Simulation summary

GeIrNiSi [Pm], on the lattice of CoNiGeSi; DFT (PBEsol); calculated band gap: 0.00 eV
BrPZn₂ [R3m], +3.38% shear strain between [11-20] and [1-100]; r2SCAN+D4; calculated band gap: 0.15 eV
KLaSn2O6 [P4/mmm], +3% biaxial strain in the (001) plane, other dimensions held; HSE06@PBE; calculated band gap: 2.42 eV
CNNbTa [P4/mmm], +2.4% biaxial strain in the (001) plane, other dimensions held; DFT-LDA; calculated band gap: 0.00 eV
BeCdS₃Zn [P3m1]; GW (G0W0 from PBE); calculated band gap: 2.81 eV
CHfNTi [P4/mmm]; RPBE; calculated band gap: 0.00 eV
Ge₁₁Si₃ [Cm]; r2SCAN meta-GGA; calculated band gap: 0.67 eV
ordered Ga₀.₆₂₅Al₀.₃₇₅Se [P3m1], +2% biaxial strain in the (0001) plane; PBE+D3(BJ); calculated band gap: 0.78 eV
BiNa₂O₆Sb [R3], +1% biaxial strain in the (0001) plane; HSE06@PBE; calculated band gap: 2.73 eV
Ge₃Hf₃N₈ [R3]; DFT (PBEsol); calculated band gap: 1.19 eV
Mo₂Se₆Ti [P-3m1], on the lattice of Hf2TiSe6; HSEsol; calculated band gap: 0.00 eV
TiRuO4 [P21/c], +2.25% shear strain between [001] and [010]; DFT (PBEsol); calculated band gap: 0.00 eV
AsCdClSi [P3m1], at 6 GPa; r2SCAN meta-GGA (remark: doubtful: so small a gap may close between the k-points); calculated band gap: 0.06 eV
ordered HfS₁.₅Se₀.₅ [P3m1]; DFT (PBE); calculated band gap: 0.63 eV
epsilon-molybdenum trioxide, -0.5% uniaxial strain along [010]; rev-vdW-DF2; calculated band gap: 1.80 eV [experimental value: unstrained MoO3 (orthorhombic alpha-MoO3, Pnma): band gap = 3.2 eV]
ordered Mg₂Ge₀.₅Si₀.₅O₄ [F-43m]; AM05; calculated band gap: 3.94 eV
Cd₂HgS₃ [I-4m2]; HSE06@PBE (remark: doubtful: the k-mesh, or the interpolation on it, may be too coarse); calculated band gap: 1.37 eV
H4CoO2Cl2 [Immm]; DFT (PBE) (remark: doubtful); calculated band gap: 0.60 eV
wurtzite aluminum antimonide [P6₃mc], +2.4% biaxial strain in the (0001) plane, other dimensions held; DFT (PBEsol); calculated band gap: 0.66 eV [experimental value: unstrained AlSb (F-43m): band gap = 1.6 eV (300 K)]
bismuth antimonide (BiSb) [P6₃mc]; PBE+D3; calculated band gap: 0.00 eV
Hf₃O₈Sn [P-3m1]; DFT (PBE); calculated band gap: 2.26 eV
Mg2Zn3O5 [R3m], -2.4% biaxial strain in the (0001) plane, other dimensions held; DFT (PBE); calculated band gap: 1.25 eV [experimental value: Zn0.6Mg0.4O (alloy, wurtzite, P63mc): optical gap = 4.35 eV (film, 298 K, direct-gap plot, excitonic edge, barrier layer, optical transmittance)]
AuCoIn₄ [R-3m], +2.4% biaxial strain in the (10-10) plane; rSCAN; calculated band gap: 0.00 eV
Mg2PBr, sheet; LAK; calculated band gap: 1.27 eV
ordered CdSe₀.₅Te₀.₅ [P3m1], -1.5% biaxial strain in the (0001) plane; HSE06 hybrid DFT; calculated band gap: 0.81 eV
MoReTe₄ [P-6m2], at 2 GPa; rev-vdW-DF2; calculated band gap: 0.00 eV
GaN₃Sc₂ [Immm], +3.6% uniaxial strain along [100]; GW (G0W0 from PBE); calculated band gap: 1.81 eV
BGa₂InN₄ [P3m1]; HSE06@PBE; calculated band gap: 1.84 eV
W3MoS8 [P-6m2], at 1.5 GPa; DFT (PBEsol); calculated band gap: 0.67 eV [experimental value: Mo0.25W0.75S2 (alloy, P63/mmc): optical gap = 1.9 eV (1 layer, reflectance contrast at room temperature)]
ordered Sn₀.₇₅Si₀.₂₅O₂ [R-3], +3% biaxial strain in the (10-10) plane; HSE06@PBE; calculated band gap: 1.87 eV
B33 HfPt; LDA (VWN); calculated band gap: 0.00 eV
vacancy-ordered double perovskite cesium hafnium chloride, +3% biaxial strain in the (110) plane; HSE06 hybrid DFT; calculated band gap: 5.17 eV [experimental value: unstrained Cs2HfCl6 (Fm-3m): optical gap = 5.6 eV (powder, photoluminescence excitation maximum of the intrinsic 375 nm emission)]